How well do first-principles methods describe Cs2SnSe3 (C2/m)?

Volume. Calculations give 37.89 Å³/atom with HSE06+D3, 41.2 Å³/atom with r²SCAN, 43 Å³/atom with PBE, 39.29 Å³/atom with PBEsol, 39.29 Å³/atom with r2SCAN+rVV10, 39.21 Å³/atom with MACE-MPA-0+D3(BJ) (machine-learned potential), 41.37 Å³/atom with MS2, 37.11 Å³/atom with LDA and 42.15 Å³/atom with HSE06. Experiment gives 41.20 Å³/atom (diffraction).